Computed values

1. CrWB₂ (Amm2): PET-OMat-S (machine-learned potential) volume 10 A^3/atom
2. Mg3Zn3SnO8 (C2/m): optB88-vdW (remark: doubtful: it includes the strain energy of another functional's geometry) formation enthalpy -2.2 eV atom⁻¹
3. Cu₂Cd₂Ca₃As₄ (P3̄m1), under biaxial strain of -2.25% in the (112̄0) plane, other dimensions fixed: hybrid DFT (HSE06) computed band gap Eg 0.8 eV
4. Ga₆Ir₂CeLa (Amm2): HISS (remark: doubtful: it includes the strain energy of another functional's geometry) mixing enthalpy with respect to I4mm LaIrGa₃ and I4mm CeIrGa₃ 1.522 meV atom⁻¹
5. Sr4BaTe5 (I4/mmm): PET-OMat-S (machine-learned potential) arithmetic mean of the Voigt and Reuss shear moduli 19.11 GPa, VRH-averaged elastic modulus E 47.59 GPa, C11 55.15 GPa, C12 27.65 GPa, C13 10.52 GPa, C33 72.33 GPa
6. lead hafnate (PbHfO₃) (R3m), biaxial ε∥ = -0.75%, (0001) plane: hybrid DFT (HSE06) volume 14 A^3/atom; vs experiment: unstrained PbHfO3 (Pbam): volume = 13.97 Å³/atom (diffraction)
7. AlGaScN₃ (P3m1): TM CBM effective mass 0.47 mₑ
8. MgRbH₂F (P4/mmm), [110] axis strained uniaxially by +0.75%: DFT (PBEsol) volume 14 A^3/atom
9. iodine trifluoride (IF₃) (Cmc2₁), 1 GPa: DFT (LDA) computed band gap Eg 1.3 eV
10. Re₄S₅Se₃ (Cm): DFT (LDA) (remark: doubtful: it includes the strain energy of another functional's geometry) formation enthalpy -0.5 eV atom⁻¹
11. FeSi-type RuSi (P213), +0.75% biaxial strain in the (001) plane: hybrid DFT (HSE06) D_calc 8.287 g/cc, average distance from each atom to its closest neighbor 2.366 Å, shortest Ru nearest-neighbour distance 2.366 Å, longest Ru bond length in the first coordination shell 2.881 Å, perpendicular strain ε⊥ along the (001) normal -0.763 %; vs experiment: unstrained RuSi (FeSi type, P213): density = 8.25 g/cm³
12. Mo2P3 (P-6m2): mBEEF DOS within ~0.2 eV of EF 0.183 states/eV per atom
13. titanium nitride (TiN) (Pm3̄m): DFT (r2SCAN) volume 12 A^3/atom; vs experiment: TiN (Fm-3m): volume = 9.49 Å³/atom (diffraction)
14. Zn₃Ge₅ (R3̄m): DFT (PBEsol) formation enthalpy 0.2 eV atom⁻¹
15. RuZrLiP (F4̄3m): DFT (PBEsol) hole eff. mass (directional harmonic avg.) 0.647 mₑ, arithmetic mean of the Voigt and Reuss shear moduli 63.83 GPa, VRH-averaged elastic modulus E 169.8 GPa, C11 225.5 GPa, C12 137.7 GPa
16. zirconium ditelluride (ZrTe₂) (R3̄m), [112̄0] axis strained uniaxially by +1.2%: vdW-DF3-opt2 volume 31 A^3/atom
17. Pd₂Cr₃ (Fmmm): rMS-RPBEl volume 13 A^3/atom
18. InHf₄LiC₂ (P6̄m2): hybrid DFT (HSE06) DOS within ~0.2 eV of EF 0.431 states/eV per atom
19. Ga₂Ni₄ZrSc (P6̄m2): DFT (LDA) computed band gap Eg 0.0 eV
20. Si₂STe₂Se (Cm): r2SCAN+D3(BJ) hole eff. mass (directional harmonic avg.) 1.183 mₑ, Γ-point frequency of the computational cell's topmost phonon branch 533.8 cm-1, mixing enthalpy with respect to Cm Si₂SSe₃ and Cm Si₂STe₃ 6.368 meV atom⁻¹
21. W₂TaTi (F4̄3m): DFT (PBEsol) formation enthalpy 0.0 eV atom⁻¹
22. RbCs₂PF₆ (Fm3̄m): DFT (LDA) computed direct band gap 3.825 eV
23. GaAl2PN2 (P3m1): PET-OMAD-S (machine-learned potential) volume 14 A^3/atom
24. SrBaO₄ (Pmmm), 1/1 superlattice: DFT (r2SCAN) mean clamped-ion dielectric constant 3.094, zero-frequency electronic refractive index (directional average) 1.759